We ran DFT (r2SCAN) on U4FeSi3 (No. 6) and found that its volume per atom is 21.1 Å^3/atom. We ran hybrid DFT (HSE06) on lithium fluoroborate (No. 141) and found that its volume per atom is 10.2 Å^3/atom. Experimentally, LiBF4 (P3121) has a volume of 12.67 Å³/atom (200 K, diffraction). When SrMn2Si2 (I4/mmm) is calculated with DFT (r2SCAN), the volume per atom is 19.0 Å^3/atom. When Li2TiCl6 (R-3) is calculated with r²SCAN+rVV10, the formation energy from the elements is -2.00 eV atom⁻¹. When CsAg2F5 (No. 15) is calculated with DFT (r2SCAN), the net magnetization is 0.00 μB per atom. When Ba2MnFeO6 (No. 166) is calculated with PBE+U, the volume per atom is 13.4 Å^3/atom. When KPdCrF6 (F-43m) is calculated with r²SCAN+U+rVV10 fit to orders, mean field, the Curie temperature T_C in the mean-field approximation (energy-mapping method) is 246 K. We ran PBEsol+DMFT at 600 K, paramagnetic on BaMn3O4 (I-42m) (double counting: following, kelvin: 600) and found that its DMFT bandgap E_g in the PM phase is 2.5 eV, its largest long-lived local moment along one axis in paramagnetic DMFT is 4.8 Bohr magnetons and its largest unscreened (instantaneous) local moment along one axis within DMFT is 4.82 Bohr magnetons. When MgRhF6 (No. 148) is calculated with DFT (r2SCAN), the shear elastic modulus is 32 GPa and the Young's modulus E is 73 GPa. When CuNiCl3 (No. 63) is calculated with DFT (PBE), the max. atomic moment is 1.37 Bohr magnetons, the saturation magnetisation μ_0M_s is 0.00 T and the FM stabilisation energy against the most favourable competing order is -30 meV per magnetic atom. When RaPb4WO8 (No. 13) is calculated with DFT (r2SCAN), the volume per atom is 21.4 Å^3/atom. We ran r²SCAN+D4 on Y6Bi2Se5S7 (No. 6) and found that its volume per atom is 28.1 Å^3/atom. When MgB2C2 (No. 60) is calculated with DFT (PBE), the shear elastic modulus is 102 GPa and the Young's modulus E is 250 GPa. When Cs3NaTe (No. 221) is calculated with DFT (PBE), the volume per atom is 82.4 Å^3/atom. When Ti4MnAl8 (No. 65) is calculated with DFT (r2SCAN), the calculated density is 3.70 g/cm³, the cohesive energy is 4.26 eV atom⁻¹ and the DOS(E_F) is 0.482 per eV per atom. When ScTaN2 (No. 194) is calculated with hybrid DFT (HSE06), the calculated E_g^dir is 0.33 eV.